Formula; Symmetry; Case; Method; Remark; Result; measured
ScRuPtSn; I-4m2; -; TM; -; DOS near E_F (about ±0.4 eV) 0.292 states/eV per atom; -
ordered LaHf0.5Zr0.5Pt; Ibam; -; HISS; -; DOS near E_F (about ±0.4 eV) 0.701 states/eV per atom; -
MoSnS4; Pmmn; -; r2SCAN+rVV10; -; DOS near E_F (about ±0.4 eV) 0.387 states/eV per atom; -
Mn3Al4; I4/mmm; -; r2SCAN; doubtful: the cells may be in different spin or electronic states, so their differences needn't come from the stated change; "DOS near E_F (about ±0.4 eV) 0.545 states/eV per atom; spin polarization ratio near the Fermi energy 7.42 %"; -
Y3Zn2Al7; C2/m; Ti on the Y site (16-fold site), substitution level 1/9; r2SCAN+SOC; -; DOS near E_F (about ±0.4 eV) 0.379 states/eV per atom; -
LaPtSn2; P2_1/m; -; r2SCAN+SOC; -; DOS near E_F (about ±0.4 eV) 0.355 states/eV per atom; -
RhPd4Zn5; P4/mmm; Ga on the Zn site (site 1 of 3), substitution level 1/20; HSE06; -; DOS near E_F (about ±0.4 eV) 0.214 states/eV per atom; -
Heusler MnFe2Al; -; -; r2SCAN; not the ground state; "DOS near E_F (about ±0.4 eV) 0.973 states/eV per atom; spin polarization ratio near the Fermi energy -46.64 %; max. atomic spin moment m_s 2.746 Bohr magnetons"; -
ordered InTe0.5Se0.5; R-3m; -; r2SCAN-L; -; DOS near E_F (about ±0.4 eV) 0.482 states/eV per atom; -
HgSn3SbAs; P2_1/m; -; PBEsol+D3(BJ); -; DOS near E_F (about ±0.4 eV) 0.473 states/eV per atom; -
breathing pyrochlore CuGaCr4S8; -; -; PBEsol; "not the ground state; doubtful: the moment doesn't fit the electron count, so bands are partly filled on this k-mesh"; "DOS near E_F (about ±0.4 eV) 0.272 states/eV per atom; spin polarization ratio near the Fermi energy 75.01 %; max. atomic spin moment m_s 2.700 Bohr magnetons"; ordered moment 2.47 μB (for Cr, 2 K, powder neutron diffraction)
ordered Ag3In0.5Al0.5; P4/mmm; Cd on the Ag site (next to 8 Ag, 2 Al and 2 In), substitution level 1/24; PBEsol; -; DOS near E_F (about ±0.4 eV) 0.285 states/eV per atom; -
Ba3MnSb2O9; P-3m1; Mo substituting for Sb, 1 in 4; SCAN+rVV10; -; "DOS near E_F (about ±0.4 eV) 0.109 states/eV per atom; spin polarization ratio near the Fermi energy 73.30 %; total magnetic moment per cell 10.71 Bohr magnetons; max. atomic spin moment m_s 4.435 Bohr magnetons"; -
TiMnCo4; F-43m; -; r2SCAN; doubtful; "DOS near E_F (about ±0.4 eV) 0.882 states/eV per atom; spin polarization ratio near the Fermi energy -52.30 %; max. atomic spin moment m_s 3.762 Bohr magnetons"; -
La2Te5; P2_1/m; -; rVV10; doubtful: it relaxed to a cell whose proportions differ from the given one's by over 8%; DOS near E_F (about ±0.4 eV) 0.257 states/eV per atom; -
tantalum(IV) sulfide; R-3m; -; rVV10; -; DOS near E_F (about ±0.4 eV) 0.483 states/eV per atom; -
Cr23C6; Fm-3m; Be on the Cr site (12-fold site), substitution level 1/23; LDA; -; DOS near E_F (about ±0.4 eV) 0.856 states/eV per atom; -
TiTaC2; I4_1/amd; N on the C site, substitution level 1/16; PBEsol; -; DOS near E_F (about ±0.4 eV) 0.279 states/eV per atom; -
K2CuPbN6O12; Fmmm; neutral Pb on the K site, 44 atoms per supercell; PBEsol; -; "DOS near E_F (about ±0.4 eV) 0.161 states/eV per atom; spin polarization ratio near the Fermi energy -21.61 %; max. atomic spin moment m_s 0.439 Bohr magnetons"; -
Ti8Si2C3N; Cm; -; HSEsol; -; "DOS near E_F (about ±0.4 eV) 0.313 states/eV per atom; ΔH_mix relative to Ti4SiN2 (Cmcm) and Ti4SiC2 (Cmcm) -8.061 meV per atom"; -
TaNbRu6; I4/mmm; neutral Nb vacancy, 32-atom cell; PBEsol; -; DOS near E_F (about ±0.4 eV) 1.162 states/eV per atom; -
ZrPd3; Pm-3m; neutral Pd-on-Zr antisite, 32-atom cell; revTPSS; doubtful: the average over energy may be far from the value at the Fermi level itself, and can even change the other way; DOS near E_F (about ±0.4 eV) 0.311 states/eV per atom; -
HfMoFe4; F-43m; neutral Mo on the Hf site, 24 atoms per supercell; PBEsol; -; "DOS near E_F (about ±0.4 eV) 1.328 states/eV per atom; spin polarization ratio near the Fermi energy -2.74 %; total magnetic moment per cell 17.42 Bohr magnetons; max. atomic spin moment m_s 1.569 Bohr magnetons"; -
TaNb3C5; Cm; -; r2SCAN; -; "DOS near E_F (about ±0.4 eV) 0.363 states/eV per atom; ΔH_mix relative to Ta4C5 (I4/m) and Nb4C5 (I4/m) 0.262 meV per atom"; -
HfCoIn5; P4/mmm; neutral Co-on-In antisite (12-fold site), 28-atom cell; r2SCAN; -; "DOS near E_F (about ±0.4 eV) 0.426 states/eV per atom; spin polarization ratio near the Fermi energy -2.82 %; total magnetic moment per cell 1.035 Bohr magnetons; max. atomic spin moment m_s 1.701 Bohr magnetons"; -
Pd4AuIn3; P4/mmm; neutral Au-on-Pd antisite, 32-atom cell; r2SCAN; -; DOS near E_F (about ±0.4 eV) 0.339 states/eV per atom; -
NiAs-type AlP; P63/mmc; B substituting for Al, 1 in 18; HSE06; -; DOS near E_F (about ±0.4 eV) 0.115 states/eV per atom; -
Mn3Cr7FeSi5; R3m; -; PBEsol; doubtful; "DOS near E_F (about ±0.4 eV) 1.034 states/eV per atom; spin polarization ratio near the Fermi energy -34.13 %; Γ-point frequency of the computational cell's topmost phonon branch 403.1 cm-1; max. atomic spin moment m_s 1.947 Bohr magnetons"; -
Ni5Sn7; I4mm; In on the Sn site (site 3 of 3), substitution level 1/21; r2SCAN; -; DOS near E_F (about ±0.4 eV) 0.394 states/eV per atom; -
In5N4P; Cm; S on the N site (site 4 of 4), substitution level 1/12; HSE06; -; DOS near E_F (about ±0.4 eV) 0.063 states/eV per atom; -
Mn4Ir7Ge6; Im-3m; -; r2SCAN; not the ground state; "DOS near E_F (about ±0.4 eV) 0.417 states/eV per atom; spin polarization ratio near the Fermi energy 24.38 %; max. atomic spin moment m_s 4.261 Bohr magnetons"; ordered moment 4.11 μB (for Mn, 10 K, neutron powder diffraction)
Hf2TaS3Se3; P3m1; neutral Se monovacancy (site 3 of 3), 36 atoms per supercell; HSE06+D3(BJ); -; DOS near E_F (about ±0.4 eV) 0.276 states/eV per atom; -